Computed values

Formula	Symmetry	experiment	Method	Remark	Atomic volume [Å3/atom]
ordered PbS0.2Te0.8	Immm	-	r2SCAN	-	33
La3Pt4Zn2Cd2	Imm2	-	PBEsol	-	21
Sr4AgAu3Bi4	P-43m	-	r2SCAN+rVV10	-	30
NiCl2	P2_1/c	NiCl2 (R-3m): volume = 20.31 Å³/atom (diffraction)	rVV10	doubtful: it relaxed to a cell whose proportions differ from the given one's by over 8%	21